At the GGA-PBE level, a (010)-oriented TiTaAl4 surface [Amm2, #38] (3.9 Å thin film) (remark: doubtful: it includes the strain energy of another functional's geometry) shows a surface energy of 1.80 J/m². At the GGA-PBEsol level, In6Ga6P9SbAs2 [Pm, #6] shows a mean distance from As to its 4 nearest neighbours of 2.540 Å and a mean distance from Sb to its 4 nearest neighbours of 2.663 Å. At the r²SCAN level, Sc3RuC4 [Immm, #71] shows a volume of 11.5 Å³ per atom. As measured, it has a volume of 11.51 Å³/atom (293 K, diffraction). According to WC, a (110)-oriented rutile-type SiO2 surface (8.9 Å thin film) has an ionization potential of 7.72 eV. As measured, SiO2 (amorphous) has an ionisation energy of 9.4 eV. According to r²SCAN, AgCuIn4 [I422, #97] has a density of states within about 0.4 eV of the Fermi level of 0.361 states/eV per atom. According to PBE+D3(BJ), a nanosheet of InVSe4 [P2/m, #10] (1L nanosheet) has a net moment of 0.08 μB per atom. According to r²SCAN, the neutral hafnium vacancy (next to 2 Hf, 10 Si and 2 Ta) in Hf3TaSi8 [C222, #21] (periodic cell with 24 atoms) has a density of states within about 0.4 eV of the Fermi level of 0.317 states/eV per atom. According to WC, a (10-10)-oriented NiAs-type NiS surface (11.9 Å thin film) has a density of states within about 0.2 eV of the Fermi level of 0.724 states/eV per atom. According to rSCAN, chalcopyrite CuGaSe2 has a theoretical smallest direct gap of 0.306 eV. As measured, it has a band gap of 1.68 eV (chalcopyrite, 300 K). According to GGA-PBE, a (10-10)-oriented WMo2 surface [P-3m1, #164] (15.3 Å thin film) has a density of states within about 0.2 eV of the Fermi level of 0.623 states/eV per atom. At the GGA-PBEsol level, W2MoGe2Si4 [Imm2, #44] shows a density of states within about 0.4 eV of the Fermi level of 0.168 states/eV per atom. According to GGA-PBEsol, a (100)-oriented RbAuS surface [Cmcm, #63] (13.2 Å thin film) has an ionization potential of 4.31 eV.